Computed values

compound & space group & case & theory & remark & result & measured \\
\hline
ordered RbMg$_{0.5}$Hg$_{0.5}$F$_3$ & Fm$\bar{3}$m, cubic & - & HSE06+BSE & - & exciton binding energy (lowest direct state) 1.724 eV; n$_{BSE}$(589 nm) 1.633 & - \\
CaCePd2As2 & P-3m1 & - & PBEsol+SOC & - & theoretical electronic band gap 0.00 eV & - \\
ordered BeSnP$_{1.5}$As$_{0.5}$ & C2, monoclinic & - & vdW-DF2 & - & average volume per atom 22.1 Å^3/atom & - \\
ZnLa$_2$MnO$_6$ & R$\bar{3}$, rhombohedral & - & hybrid DFT (HSE06) & - & max. atomic spin moment m$_s$ 2.727 μ_B & - \\
CrSnO$_2$ & P6$_3$/mmc, hexagonal & spins parallel & DFT (LDA) & - & net magnetic moment μ 0.75 Bohr magnetons per atom & - \\
PbMoF6 & P312 & - & PBEsol+SOC & - & net magnetic moment μ 0.25 Bohr magnetons per atom & - \\
TiNi$_5$ & F$\bar{4}$3m, cubic & - & DFT (r2SCAN) & - & density 8.281 g/cc; mean nearest-neighbor separation 2.420 Å; lattice parameter a 6.493 Å; mean distance between the titanium site and the 16 closest atoms 2.723 Å & - \\
Pb2BiTaO6 & C2/m & -3% biaxial strain in the (100) plane & rev-vdW-DF2 & - & average volume per atom 14.9 Å^3/atom & - \\
fluorite-type tin dioxide & - & - & DFT (r2SCAN) & - & VRH shear modulus G 68.28 GPa; Young's modulus (Voigt–Reuss–Hill average) 186.2 GPa; elastic stiffness constant C$_{11}$ 553.4 GPa; elastic stiffness constant C$_{12}$ 63.74 GPa; elastic stiffness constant C$_{44}$ 17.64 GPa; ν$_{VRH}$ 0.363 & SnO2 (P42/mnm): shear modulus 101.7 GPa, Young's modulus 263 GPa (298 K); SnO2 (rutile, P42/mnm): Poisson's ratio 0.294 (298 K, Hill average from single-crystal constants, ultrasonic pulse) \\
tantalum phosphide & I4$_1$md, tetragonal & +1.5% biaxial strain in the (100) plane & DFT (r2SCAN) & - & ΔE vs. the undeformed cell 7.264 meV per atom; mean biaxial stress (tension positive) 5.126 GPa & - \\
GeSi$_{13}$ & Cm, monoclinic & at 1.5 GPa & GFN1-xTB (tight binding) & - & average volume per atom 21.8 Å^3/atom & - \\
Y$_3$Ir & Cmcm, orthorhombic & - & r²SCAN+rVV10 & - & theoretical electronic band gap 0.00 eV & Y3Ir (Pnma): band gap 0 eV (metallic, no gap) \\
Ti$_5$Mo$_4$Co & P4/mmm, tetragonal & - & DFT (PBEsol) & - & average DOS within approximately ±0.2 eV of the Fermi level 1.311 states/eV per atom; spin polarisation near the Fermi level -1.72 %; max. atomic spin moment m$_s$ 0.517 μ_B & - \\
FeCo$_4$Ni$_8$ & C2/m, monoclinic & at 6 GPa & DFT (PBEsol) & - & average volume per atom 10.2 Å^3/atom & - \\
TaPt$_7$ & Fm$\bar{3}$m, cubic & - & DFT (LDA) & doubtful: it includes the strain energy of another functional's geometry & formation energy per atom -0.31 eV/atom & - \\
Ag$_2$CdSnSTe$_3$ & P1, triclinic & - & HISS+SOC & - & theoretical electronic band gap 1.12 eV & - \\
PtPdRu$_6$Si$_4$ & Pm, monoclinic & - & DFT (PBEsol) & - & average DOS within approximately ±0.4 eV of the Fermi level 0.739 states/eV per atom & - \\
KInSe & Cmcm, orthorhombic & - & DFT (PBEsol) & - & formation energy per atom -0.78 eV/atom & - \\
Cr$_5$Ir & P4/mmm, tetragonal & - & DFT (r2SCAN) & doubtful & average DOS within approximately ±0.2 eV of the Fermi level 0.770 states/eV per atom; spin polarisation near the Fermi level 88.55 %; max. atomic spin moment m$_s$ 2.775 μ_B & - \\
C$_{32}$H$_{16}$O$_6$ & P2$_1$/c, monoclinic & at 2 GPa & rVV10 & without LO-TO splitting & highest-frequency Γ mode without LO–TO splitting 3160 1/cm & - \\
manganese aluminum & Pm$\bar{3}$m, cubic & +2.4% biaxial strain in the (001) plane & DFT (r2SCAN) & doubtful & average volume per atom 14.1 Å^3/atom & - \\
pyrite-type lead dioxide & - & +1% biaxial strain in the (001) plane & MACE-MPA-0 (machine-learned potential) & - & average volume per atom 13.7 Å^3/atom & unstrained PbO2 (P42/mnm): volume 13.88 Å³/atom (diffraction) \\
TaFe$_7$ & Fm$\bar{3}$m, cubic & on the lattice of TaPd7 & DFT (r2SCAN) & - & net magnetic moment μ 2.34 Bohr magnetons per atom & - \\
SrCu$_6$F$_8$ & R$\bar{3}$, rhombohedral & +2.25% biaxial strain in the (0001) plane & DFT (r2SCAN) & - & electron band mass 1.05 m₀ & - \\